{"formula": "CuCoTa2", "sg": "P4/mmm", "xc": "DFT-PBEsol", "density of states N(E) averaged over approximately EF ± 0.2 eV [states/eV per atom]": 0.911, "mean Fermi speed [10⁵ m/s]": 4.174}
{"formula": "ZnSnO2", "sg": "P-6m2", "xc": "DFT (LDA)", "density of states N(E) averaged over approximately EF ± 0.2 eV [states/eV per atom]": 0.201, "mean Fermi speed [10⁵ m/s]": 5.171}
{"formula": "Cd2CaP2", "sg": "P-3m1", "case": "external pressure of 3 GPa", "xc": "GW (G0W0 from PBE)", "calculated bandgap [eV]": 1.59, "observed": "Cd2CaP2 (P-3m1) at ambient pressure: band gap 1.58 eV (powder, photoluminescence)"}
{"formula": "L12 AuPd3", "case": "+1% isotropic strain within the (110) plane", "xc": "DFT-PBEsol", "remark": "doubtful", "mean Fermi speed [10⁵ m/s]": 2.540}
{"formula": "TaHgPb3P4", "sg": "P-43m", "case": "external pressure of 8 GPa", "xc": "DFT-PBEsol", "calculated bandgap [eV]": 0.00}
{"formula": "HfZr3O8", "sg": "C222", "case": "-1.5% biaxial strain in the (100) plane", "xc": "DFT (LDA)", "cell volume per atom [A^3/atom]": 13.7}
{"formula": "ordered Zn0.5Cd0.5SnO3", "sg": "R3", "xc": "DFT-PBE", "hole effective mass (harmonic mean over directions) [mₑ]": 2.681}
{"formula": "Mg4CdZnO6", "sg": "Cm", "xc": "DFT-PBE", "density [g cm⁻³]": 3.808, "average nearest-neighbor distance ⟨dNN⟩ [Å]": 2.024, "unit-cell edge length a [Å]": 7.236, "b [Å]": 5.668, "lattice parameter c [Å]": 7.891, "β (conventional cell) [°]": 90.58}
{"formula": "CrZr2Hf", "sg": "Pmmm", "case": "-1% isotropic strain within the (010) plane", "xc": "DFT-PBEsol", "cell volume per atom [A^3/atom]": 19.0}
{"formula": "thallium(I) chloride", "sg": "Pm-3m", "xc": "DFT (LDA)", "cell volume per atom [A^3/atom]": 25.0, "observed": "volume 29.68 Å³/atom (diffraction)"}
{"formula": "Si5C3", "sg": "P-43m", "xc": "PET-OMat-S (machine-learned potential)", "bulk modulus [GPa]": 159}
{"formula": "cesium tin fluoride", "sg": "Pm-3m", "xc": "HSE06+D3(BJ)", "calculated direct band gap [eV]": 2.572}
{"formula": "B2 AlPt", "sg": "Pm-3m", "xc": "DFT-PBEsol", "density of states N(E) averaged over approximately EF ± 0.2 eV [states/eV per atom]": 0.335, "mean Fermi speed [10⁵ m/s]": 9.380}
{"formula": "Zr2TaNbN4", "sg": "Pmm2", "xc": "DFT-PBEsol", "unit-cell edge length a [Å]": 3.044, "b [Å]": 5.467, "lattice parameter c [Å]": 5.292, "density [g cm⁻³]": 9.658, "average nearest-neighbor distance ⟨dNN⟩ [Å]": 2.208}
{"formula": "Mg3Mn3CoO8", "sg": "C2/m", "xc": "DFT-r2SCAN", "largest on-site spin moment [Bohr magnetons]": 4.410}
{"formula": "In3Au3Co2", "sg": "P3m1", "case": "-1.5% [0001] uniaxial strain", "xc": "rVV10", "mean lateral strain ε_lat [%]": 0.729}